orthorhombic Ag3Sn (Cmcm, no. 63) by AM05 (remark: doubtful: it includes the strain energy of another functional's geometry) => heat of formation 0.0 eV/atom; vs measured: Ag3Sn (Pmmn): formation enthalpy = -16.8 kJ/mol (298 K)
Ba2SrPd4Sn3 (P-4m2), neutral Pd-on-Sn antisite (4-fold site), 30-atom cell, from the pure elements by r2SCAN meta-GGA (remark: doubtful: it includes the strain energy of another functional's geometry) => energy of formation 0.9 eV
Mg6Ga5Al (Immm), neutral Ga vacancy (site 1 of 3), 36-atom cell, from the pure elements by DFT (PBEsol) => energy of formation 0.8 eV
monoclinic Li2MnBr5 (Cm, no. 8), Sn-for-Mn substitution, 1 of 4 replaced by HSE06 hybrid DFT (remark: doubtful: it includes the strain energy of another functional's geometry) => energy of substitution 0.7 eV
tetragonal MgSc5Ir4 (P4/mmm, no. 123), (1 1 0) slab, film thickness 6.6 Å by PET-MAD-S 1.6 (machine-learned potential) => surface energy per unit area 1.7 J/m²
monoclinic CaInO2Cl (C2/m, no. 12), (1 0 0) slab, film thickness 10.8 Å by r2SCAN meta-GGA => ionization potential 6.6 eV
stannite Cu2CdGeSe4, Sb-for-Ge substitution, 1 of 4 replaced by optB86b-vdW (remark: doubtful: it includes the strain energy of another functional's geometry) => energy of substitution 0.9 eV
FeCu3O6 (Cmmm) by r2SCAN meta-GGA (remark: not the ground state) => cell length a 7.354 Å, unit-cell edge length b 9.616 Å, unit-cell edge length c 2.823 Å
monoclinic CaPb3Ge2O8 (C2, no. 5) by PBEsol0 => Γ-point frequency of the computational cell's topmost phonon branch 794.5 cm⁻¹
rhombohedral Ca4Au3Bi (R-3m, no. 166) by DFT (PBEsol) => heat of formation -0.8 eV/atom
orthorhombic ordered Ta0.5Nb0.5CuAl (Amm2, no. 38), neutral Cu vacancy (site 3 of 3), 36-atom supercell, referenced to the pure elements by DFT (PBEsol) => energy of formation 1.9 eV
trigonal CsVMo2O8 (P-3m1, no. 164), (10-10) slab, film thickness 14.7 Å by r2SCAN meta-GGA => ionization potential 4.5 eV
Si3C (P-3m1), neutral C vacancy, 32-atom cell, Si-rich by PET-MAD-S 1.6 (machine-learned potential) => energy of formation 1.2 eV
Zr6VTe2 (P-62m) by WC => density of states N(E) averaged over approximately E_F ± 0.4 eV 0.916 states/eV per atom
CuAu-type CuInS2, Ni-for-In substitution, 1 of 8 replaced by PET-OMat-S+D3(BJ) (machine-learned potential) => energy of substitution 1.2 eV
tetragonal MgAg2SiS4 (I-42m, no. 121) by MACE-MPA-0+D3(BJ) (machine-learned potential) => bulk modulus B_0 63 GPa
CsSrCaO6I (R3) by SevenNet-0 (machine-learned potential) => Debye temperature from elastic wave velocities 308.1 K
Pd6CuGa (P4/mmm), neutral Ga-on-Cu antisite, 32-atom cell by r2SCAN meta-GGA => density of states N(E) averaged over approximately E_F ± 0.4 eV 0.831 states/eV per atom
monoclinic Ca2AgGaN (P21/m, no. 11) by vdW-DF-C09 => theoretical VBM–CBM gap 0.0 eV
orthorhombic Zr4Ti2BSb2 (Amm2, no. 38) by PET-OMat-S (machine-learned potential) => V/N 19 Å^3/atom
PtNi3Al4 (I4/mmm), (100) surface, 4.1 Å film by r2SCAN meta-GGA => E_vac − E_F 4.9 eV
rhombohedral ordered K0.5Na0.5HgBr3 (R-3, no. 148), (11-20) slab, film thickness 3.6 Å by PET-MAD-S 1.6 (machine-learned potential) => surface energy per unit area 0.1 J/m²
Th2N2Se (P-3m1) by HSE06 hybrid DFT => theoretical largest gap near E_F 2.386 eV, theoretical gap between the highest occupied and lowest unoccupied levels 2.386 eV
tetragonal FeCo3Pt4 (I4/mmm, no. 139), neutral Pt vacancy, 32-atom supercell, referenced to the pure elements by DFT (PBEsol) => energy of formation 2.4 eV
triclinic TaMo3Se6Te2 (P1, no. 1), neutral Se vacancy (site 5 of 6), simulation box of 24 atoms by rVV10 => density of states N(E) averaged over approximately E_F ± 0.4 eV 0.192 states/eV per atom
trigonal BaRuPtO6 (P312, no. 149), (11-20) slab, film thickness 7.9 Å by r2SCAN meta-GGA => surface energy per unit area 0.9 J/m²
triclinic Ti2Sn3SSe9 (P1, no. 1), neutral Sn vacancy (site 2 of 3), 30-atom supercell, referenced to the pure elements by DFT-LDA (remark: doubtful: it includes the strain energy of another functional's geometry) => energy of formation 3.0 eV
tetragonal VW2B2 (P4/mbm, no. 127), neutral H interstitial, simulation box of 30 atoms by r²SCAN+SOC => density of states N(E) averaged over approximately E_F ± 0.4 eV 0.424 states/eV per atom
ZrTiO4 (P-421m), (100) surface, 4.7 Å film by DFT (PBEsol) => theoretical direct band gap 3.710 eV; vs measured: bulk ZrTiO4 (alloy, Pbcn): band gap = 3.65 eV (diffuse reflectance at room temperature)
Y5P4S, (100) film, about 9 Å thick ({310} on the underlying cubic axes), with La for the outermost Y by MS1 => theoretical VBM–CBM gap 0.0 eV
Na6AsBi (P-6m2), (11-20) surface, 10.5 Å film by HISS => electron affinity (EA) 2.8 eV
orthorhombic Hf3Pd4Si4 (Immm, no. 71) by r2SCAN meta-GGA => heat of formation -0.9 eV/atom